DFT (LDA) run on BiSb3S6 in P21/m finished: ΔE_f = -0.34 eV/atom
r2SCAN+D3(BJ) run on InSiS3 in P-31m, No. 162, 2D sheet, 1 layer thick finished: ΔE_f = -0.74 eV/atom
vdW-DF2 run on RhCo2NiAl4 in R-3m, No. 166 (remark: doubtful: it includes the strain energy of another functional's geometry) finished: ΔE_f = -0.67 eV/atom
LAK run on Rb4OBr2 in I4/mmm, No. 139 (remark: doubtful: it includes the strain energy of another functional's geometry) finished: ΔE_f = -1.70 eV/atom
PET-OMAD-S (machine-learned potential) run on Ti3GaC in P4/mbm, No. 127 (remark: doubtful) finished: ΔE_f = -0.69 eV/atom
DFT-PBEsol run on ordered GeSe0.25Te0.75 in P2/c, No. 13 finished: ΔE_f = -0.13 eV/atom
MS-PBEl run on Sr3Zn6Ga3PbGe2 in Fmm2, No. 42 (remark: doubtful: it includes the strain energy of another functional's geometry) finished: ΔE_f = -0.36 eV/atom
DFT-HSE06 run on Pd2In3 in P-3m1, No. 164 (remark: doubtful: it includes the strain energy of another functional's geometry) finished: ΔE_f = -0.66 eV/atom; vs observed: formation enthalpy -276.2 kJ/mol (powder, 320 K, liquid-tin solution calorimetry)
DFT-HSE06 run on LaLu2AlO6 in Pmn21 finished: ΔE_f = -3.28 eV/atom
DFT-r2SCAN run on NbCrB8 in C2/m, No. 12 finished: ΔE_f = -0.12 eV/atom
DFT-HSE06 run on Y4BSe2S in Cmmm, No. 65 finished: ΔE_f = -1.69 eV/atom
PET-OMAD-S (machine-learned potential) run on ZrTi2MoGe8 in C222, No. 21 finished: ΔE_f = -0.48 eV/atom
r2SCAN-L run on Zr3V3C in Fd-3m (remark: doubtful: it includes the strain energy of another functional's geometry) finished: ΔE_f = -0.24 eV/atom
DFT-r2SCAN run on BaSr2V3O9 in P-3m1, No. 164 finished: ΔE_f = -2.99 eV/atom
BEEF-vdW run on La3BiO3 in C2/m, No. 12 (remark: doubtful: it includes the strain energy of another functional's geometry) finished: ΔE_f = -2.84 eV/atom
DFT-PBEsol run on Ca3Ni8In in R3m, No. 160 finished: ΔE_f = -0.20 eV/atom